Calculated properties

cubic TiSiO<sub>4</sub> in F-43m, No. 216, under 6 GPa pressure | WC | computed smallest direct gap: 4.660 eV
orthorhombic NbMoCo in Ima2, No. 46 | PET-OMat-S (machine-learned potential) | energy of formation: -0.08 eV per atom
monoclinic Si<sub>4</sub>Ge<sub>3</sub>Sn in Cm, No. 8, +0.8% strain applied along the [010] axis | GFN1-xTB (tight binding) | energy relative to the unstrained cell: 0.491 meV/atom | uniaxial stress, positive in tension: 0.781 GPa
tetragonal BaTiO3 in P4mm, -0.8% uniaxial strain along [001] | r²SCAN | mean electron mass: 0.70 electron masses [measured: BaTiO3 (P4mm): electron mass 6.5 m_e (n-type)]
WMoS2Se2 in P-6m2 | vdW-DF | computed smallest direct gap: 0.402 eV [measured: WMoS2Se2 (alloy, P63/mmc): optical gap 1.74 eV (nanostructure, UV-Vis absorbance)]
trigonal Nb<sub>2</sub>Mo in P-3m1, No. 164 | PET-OMAD-S (machine-learned potential) | lowest optical phonon at the zone centre (negative if imaginary): 148.6 cm⁻¹
Fe4Co5Ni in P4/mmm, +1.5% uniaxial strain along [100] | GGA-PBEsol | net moment: 1.96 μB per atom
orthorhombic LaNiZn<sub>2</sub> in Cmmm, No. 65, [010] axis strained by +3.6%, remaining dimensions unchanged | GGA-PBEsol | mean distance to the nearest neighbour: 2.642 Å | shortest distance from La to its first shell of neighbours: 3.098 Å | longest distance from La to its first shell of neighbours: 3.489 Å
Sn9Si3O16 in C222, +3% biaxial strain in the (001) plane | r²SCAN (remark: doubtful) | hole mass (harmonic mean over directions): 3.315 m_e
tetragonal Ba<sub>2</sub>HfO<sub>4</sub> in I4/mmm, No. 139 | PET-MAD-S 1.6 (machine-learned potential) | volume: 16.7 Å³ per atom
orthorhombic In<sub>3</sub>Al<sub>2</sub>Sb<sub>5</sub> in Imm2, No. 44 | MACE-MPA-0 (machine-learned potential) | energy of formation: -0.14 eV per atom
NiPtAg6Cu8 in Pm, +1.2% biaxial strain in the (010) plane | GGA-PBEsol | lattice constant a: 4.722 Å | lattice constant b: 2.680 Å | lattice constant c: 17.54 Å | density: 10.58 g/cm³ | mean distance to the nearest neighbour: 2.577 Å | shortest distance from Pt to its first shell of neighbours: 2.578 Å